Computed values

Within DFT (PBEsol), AuCaZn (Pnma) is found to have a cell volume per atom of 20.6 Å3/atom.

Within MACE-MPA-0 (machine-learned potential), C<sub>3</sub>Ca<sub>2</sub> (Pnnm) is found to have a cell volume per atom of 16.7 Å3/atom.

As measured, UCu2Si2 (I4/mmm) has a volume of 15.75 Å³/atom (diffraction). Within DFT (PBEsol), UCu2Si2 (P4/nmm) is found to have a cell volume per atom of 15.2 Å3/atom.

Within PET-OMAD-S (machine-learned potential), B<sub>2</sub>Ga<sub>2</sub>Ru<sub>3</sub> (Cmmm) is found to have a cell volume per atom of 11.2 Å3/atom.

Ba<sub>2</sub>LaO<sub>6</sub>Ta (P2<sub>1</sub>/c) (+1.2% biaxial strain in the (010) plane) was studied in PET-MAD-S 1.6 (machine-learned potential) (remark: doubtful), where its cell volume per atom equals 16.4 Å3/atom.

As measured, unstrained FeZn13 (C2/m) has a volume of 14.66 Å³/atom (293 K, diffraction). Within DFT (PBEsol), FeZn<sub>13</sub> (C2/m) (+2.4% biaxial strain in the (001) plane) is found to have a cell volume per atom of 14.1 Å3/atom.

AgBaFSe (P4/nmm) was studied in DFT (PBEsol), where its cell volume per atom equals 21.4 Å3/atom.

Within DFT (PBEsol), ClCu<sub>2</sub>N (P-6m2) is found to have a cell volume per atom of 15.4 Å3/atom.